Simulation summary

1. zinc-blende silicon carbide, +0.5% biaxial strain in the (001) plane: PBE+D3 theoretical electronic band gap 1.31 eV [experiment: unstrained SiC (cubic 3C zincblende, F-43m): band gap = 2.4 eV]
2. PbSrHf2O6 [P4/mmm], at 3 GPa: TPSS theoretical electronic band gap 3.35 eV
3. CdMg3O4 [Amm2]: HSE06@PBE theoretical electronic band gap 3.23 eV
4. Al6Sb5As [Pm], +1.5% uniaxial strain along [100]: HSE06@PBE theoretical electronic band gap 1.31 eV